Calculated properties

galena (PbS) (Fm-3m), (001) surface plane, 12.0 Å thick / AM05 / surface energy γ: 0.15 J/m²
CdI2-type FeBr$_{2}$ (P-3m1) / rev-vdW-DF2 / N(E) within ~0.2 eV of E$_{F}$: 0.941 states/eV per atom / average Fermi velocity: 1.236 10⁵ m/s / spin polarisation near the Fermi level: -100 % / highest spin moment of any atom: 3.452 μ_B [experimental value: ordered moment = 4.4 μB (hexagonal, for Fe, neutron diffraction)]
L12 Pd$_{3}$Lu, neutral Lu vacancy, palladium-rich, 32 atoms/cell / GGA-PBEsol / E$_{f}$: 2.26 eV
ZnLi$_{3}$ (Fm-3m), Sn atom occupying a Zn lattice site, 1/8 substitution / PBE+D3(BJ) / N(E) within ~0.4 eV of E$_{F}$: 0.406 states/eV per atom
Sn$_{2}$InAlSr$_{2}$ (P6$_{3}$mc) / PET-MAD-S 1.6 (machine-learned potential) / V/N: 30.3 A^3/atom
bridgmanite (MgSiO$_{3}$) (Pnma), (001) surface plane, 9.5 Å thick / rigid-ion Morse (force field) / surface energy γ: 1.93 J/m²
AlScO$_{3}$ (R32), N atom occupying an O lattice site (next to 2 Al and 2 Sc), 1/24 substitution / GGA-PBE / unit cell dimension a: 5.108 Å / c: 13.74 Å / average nearest-neighbor distance at the 4-coordinate dopant site: 2.048 Å / relative change in volume per atom: 0.583 %
SnSi$_{2}$CGe$_{2}$ (Imm2) / PET-OMat-S (machine-learned potential) / lowest zone-center optical phonon frequency (negative if imaginary): 71.49 cm^-1
B$_{2}$AsSb (R3m), neutral As vacancy, 28 atoms per supercell, pure elements as reference / r²SCAN (remark: doubtful: it includes the strain energy of another functional's geometry) / E$_{f}$: 5.54 eV
rutile NiF$_{2}$, O atom occupying a F lattice site, -0.8% biaxial strain in the (001) plane, 1/16 doping / GGA-PBEsol / net spin magnetic moment per cell: 1 μ_B / highest spin moment of any atom: 1.617 μ_B
CdCl$_{2}$ (R-3m), 2D sheet, 2-layer stack / PBE+D3(BJ) / average nearest-neighbor distance: 2.656 Å / vertical height h between the lowest and highest atoms: 8.822 Å / average spacing between neighboring layers: 5.904 Å
B2 FeRh (Pm-3m), (110) surface, 6.4 Å film / GGA-PBE (remark: doubtful) / N(E) within ~0.2 eV of E$_{F}$: 0.802 states/eV per atom
Ag$_{5}$O$_{6}$I (R-3c), Zn atom occupying an Ag lattice site (9-fold site), 1/10 substitution / GGA-PBEsol / substitution energy E$_{sub}$: -1.79 eV
ordered ZnSe$_{0.25}$S$_{0.75}$ (P-43m) / PET-MAD-S 1.6 (machine-learned potential) / ω$_{max}$(Γ) of the simulation cell: 306.2 cm^-1 / mixing energy relative to ZnS and ZnSe in the F-43m structure: 8.506 meV atom⁻¹
rhombohedral Sb(11-20), 8.8 Å thick / GGA-PBE (remark: doubtful) / N(E) within ~0.2 eV of E$_{F}$: 0.195 states/eV per atom
TiZrHf$_{2}$S$_{8}$ (P2/m), 2D sheet, 2-layer stack / r²SCAN+D3(BJ) / electron effective mass: 0.60 m0
ordered In$_{0.5}$Ga$_{0.5}$Sb(11-20) (P3m1), 4.5 Å thick / GGA-PBEsol / surface energy γ: 0.38 J/m²
AlGaO$_{3}$ (R32) / GW (G0W0 from PBEsol) / calculated band-gap energy: 6.33 eV [experimental value: AlGaO3 (alloy, R-3c): band gap = 6.45 eV (film, XPS energy-loss onset)]
KCs$_{3}$Cl$_{2}$I$_{2}$ (I4/mmm) / r²SCAN / electron effective mass: 0.41 m0
ordered InAs$_{0.25}$Sb$_{0.75}$ (Amm2) / r²SCAN / calculated HOMO-LUMO gap: 0.000 eV
ordered Sb₂Se₀.₅S₀.₅Te₂, 2D sheet / GGA-PBEsol / ω$_{max}$(Γ) of the simulation cell: 222.0 cm^-1 / mixing enthalpy ΔH$_{mix}$ with respect to Sb$_{2}$SeTe$_{2}$ and Sb$_{2}$STe$_{2}$ in the same 2D structure: -0.383 meV atom⁻¹
zinc-blende AlP(110), 3.9 Å thick / HSE / ionisation energy: 6.58 eV
γ-Si$_{2}$GeN$_{4}$ / revPBE+D3 (remark: doubtful: it includes the strain energy of another functional's geometry) / heat of formation: -0.62 eV/atom
monoclinic HfO$_{2}$(010) (P2$_{1}$/c), 7.8 Å thick / HSE06@PBE / calculated band-gap energy: 3.40 eV [experimental value: bulk HfO2 (P21/c): band gap = 5.9 eV]